## LiPO2H2 (space group #12)
LDA results
remark: doubtful: it includes the strain energy of another functional's geometry
ΔEf: -1.6 eV atom⁻¹

## Na2CdPb (space group #216)
GGA-PBE results
ΔEf: -0.2 eV atom⁻¹

## rock-salt RbH (space group Fm-3m)
PET-OMAD-S (machine-learned potential) results
ΔEf: -0.2 eV atom⁻¹
experimental value: formation enthalpy -52.3 kJ/mol (single crystal, 298 K)

## Cd5Zn2S7 (space group R3m)
vdW-DF2 results
ΔEf: -1.0 eV atom⁻¹

## PdNiGe2 (space group Pmn21)
GGA-PBE results
remark: doubtful: it includes the strain energy of another functional's geometry
ΔEf: -0.3 eV atom⁻¹

## ordered ZnSi0.5Ge0.5P2 (space group #82)
LDA results
ΔEf: -0.3 eV atom⁻¹

## rock salt PbS
r²SCAN results
remark: doubtful: it includes the strain energy of another functional's geometry
ΔEf: -0.7 eV atom⁻¹
experimental value: formation enthalpy -100.4 kJ/mol (298 K)

## PdSn4 (space group #68)
r²SCAN results
ΔEf: -0.2 eV atom⁻¹
experimental value: formation enthalpy -135 kJ/mol

## Li4NH (space group #88)
r²SCAN results
ΔEf: -0.5 eV atom⁻¹

## ordered Zr0.5Ti0.5GeSi (space group #22)
PET-MAD-S 1.6 (machine-learned potential) results
ΔEf: -0.4 eV atom⁻¹

## AlCu (space group #123)
GGA-PBEsol results
ΔEf: -0.2 eV atom⁻¹
experimental value: AlCu (η2, C2/m): formation enthalpy -39.9 kJ/mol

## NbMoCN (space group #186)
GGA-PBE results
ΔEf: -0.5 eV atom⁻¹

## ordered AlP0.75As0.25 (space group #160)
GGA-PBEsol results
ΔEf: -0.5 eV atom⁻¹

## LuF3 (space group #165)
PET-MAD-S 1.6+D3(BJ) (machine-learned potential) results
ΔEf: -4.4 eV atom⁻¹
experimental value: LuF3 (Pnma): formation enthalpy -1701 kJ/mol (298 K)

## Ba2Pt3O8 (space group #166)
LDA results
ΔEf: -1.6 eV atom⁻¹

## BiPO4 (space group Cmcm)
GGA-PBEsol results
ΔEf: -2.0 eV atom⁻¹
experimental value: BiPO4 (monoclinic, P21/c): formation enthalpy -1173 kJ/mol, or -2.026 eV/atom